Simulation summary

compound, space group, system, theory, remark, result, experimental value
FeNi2Pt, Pmm2, -1.5% biaxial strain in the (001) plane, DFT (PBE), -, net magnetization 1.19 μB/atom, -
BiCoS3, P4mm, -, DFT (r2SCAN), -, electronic density of states near the Fermi level (within about 0.2 eV) 0.761 states/eV per atom, -
Ag5Cl4Br, I4/mmm, -, GFN1-xTB (tight binding), -, stiffness matrix element C13 40.63 GPa; stiffness matrix element C33 97.31 GPa; stiffness matrix element C44 1.20 GPa, -
Co2Fe4NiPt, C2/m, -2% biaxial strain in the (001) plane, DFT (PBE), -, unit-cell edge length a 8.746 Å; lattice constant b 5.031 Å; c 4.498 Å; calculated density 10.53 g/cm³; mean distance to the closest neighbouring atom 2.496 Å; distance from cobalt to the closest atom in its first coordination shell 2.496 Å, -
Al2NCl, Pmn21, -, DFT (LDA), -, me* 0.27 m_0, -
C15 TaV2, Fd-3m, -4.5% biaxial strain in the (001) plane, DFT (PBEsol), -, volume 14.0 Å3/atom, unstrained TaV2 (Fd-3m): volume 15.29 Å³/atom (diffraction)
CdO3Sn2, P2_1/m, -, DFT (PBE), -, volume 19.5 Å3/atom, -
Cu3MgO4, P-43m, -, DFT (PBEsol), -, electronic density of states near the Fermi level (within about 0.2 eV) 0.918 states/eV per atom; spin polarization near the Fermi level -25.63 %; maximum local spin moment 0.465 μB, -
niobium pentoxide, Pmmn, +1% uniaxial strain along [001], DFT (PBEsol), -, ⟨ε⊥⟩ -0.166 %, -
MgZr2N3Cl, P4/mmm, -, MACE-MPA-0 (machine-learned potential), -, B0 151 GPa, -
MgZnO2, P3m1, -, rigid-ion Morse (force field), -, total energy with respect to the Pm structure 0.19 meV atom⁻¹, -
zinc-blende CdTe, F-43m, -1.5% biaxial strain in the (001) plane, PET-OMAD-S (machine-learned potential), -, volume 33.9 Å3/atom, unstrained CdTe (F-43m): volume 34.01 Å³/atom (diffraction)
Ti5Se4, I4/m, -1.5% biaxial strain in the (001) plane, PET-MAD-S 1.6 (machine-learned potential), -, E_strained − E_unstrained 4.892 meV atom⁻¹; average in-plane stress (tensile positive) -2.955 GPa, -
Ca3In2As4, Pnnm, "+3% biaxial strain in the (010) plane, other dimensions held", HSEsol, -, computed direct band gap 0.594 eV, -
GeHfO8Si2, I-4m2, -, DFT (PBE), -, formation energy from the elements -2.39 eV/atom, -
N2VW, Imm2, -1% uniaxial strain along [100], DFT (r2SCAN), -, volume 9.4 Å3/atom, -
HgNa2O2, I4/mmm, +1.2% shear strain between [100] and [001], DFT (LDA), -, E_strained − E_unstrained -0.012 meV atom⁻¹; shear stress 0.092 GPa, -
ordered SnS1.25Se0.75, Cm, -3.6% uniaxial strain along [010], PET-OMat-S (machine-learned potential), -, volume 25.1 Å3/atom, -
CNb2Si, Pmmn, at 6 GPa, DFT (PBE), -, electronic density of states near the Fermi level (within about 0.2 eV) 0.580 states/eV per atom, -
Sn2GeSiO8, I-4, -, DFT (PBEsol), -, computed direct band gap 1.612 eV, -
NaGaSeTe, P4/mmm, -, vdW-DF-C09, -, electronic density of states near the Fermi level (within about 0.2 eV) 0.722 states/eV per atom; average vF 2.873 10⁵ m/s, -
ordered Ge0.7Si0.3, R3m, -, Tersoff (force field), without LO-TO splitting, highest-frequency Γ mode without LO–TO splitting 499 cm-1, -
Ba3OPb, Pm-3m, on the lattice of Sr3PbO, hybrid DFT (HSE06), -, computed E_gap 0.00 eV, -
AlGaNiO4, Imma, -, DFT (r2SCAN), -, net magnetization 0.00 μB/atom, -
B2 ruthenium aluminide, -, on the lattice of RuSi, DFT (r2SCAN), -, stiffness matrix element C44 169.9 GPa; νH 0.289; longitudinal sound speed in the polycrystalline material 7.569 km s⁻¹; S-wave velocity of the polycrystalline material 4.120 km s⁻¹; Debye temperature ΘD from the average sound velocity 592.0 K, "unstrained RuAl (Pm-3m): Poisson's ratio 0.28 (polycrystal, experimental column of Table 8)"
CsLuO6Ti2, Amm2, at 1.5 GPa, DFT (r2SCAN), -, unit-cell edge length a 7.668 Å; lattice constant b 5.659 Å; c 5.779 Å; calculated density 6.617 g/cm³; mean distance to the closest neighbouring atom 2.006 Å, -
AlAs4Ga4Sb, Imm2, -1.2% uniaxial strain along [001], DFT (PBEsol), -, E_strained − E_unstrained 0.748 meV atom⁻¹; axial stress under uniaxial loading (tensile positive) -0.817 GPa, -
CNVZr, P4/mmm, on the lattice of ZrNbCN, WC, doubtful, net magnetization 0.12 μB/atom, -
YHfRu2, P4/mmm, -, PET-MAD-S 1.6 (machine-learned potential), -, stiffness matrix element C44 37.93 GPa; νH 0.315; longitudinal sound speed in the polycrystalline material 4.569 km s⁻¹; S-wave velocity of the polycrystalline material 2.373 km s⁻¹; Debye temperature ΘD from the average sound velocity 299.9 K, -
Cr4KO12V3, R-3, -, DFT (r2SCAN), -, "computed Eg sampled on the k-grid (possibly larger than the full-zone gap, set to 0 when less than 0.1 eV) 0.00 eV", -
O2PbSn, P4mm, -, rev-vdW-DF2, -, formation energy from the elements -1.36 eV/atom, -
La2NbO7Y, Ama2, -, MACE-MPA-0 (machine-learned potential), -, formation energy from the elements -3.45 eV/atom, -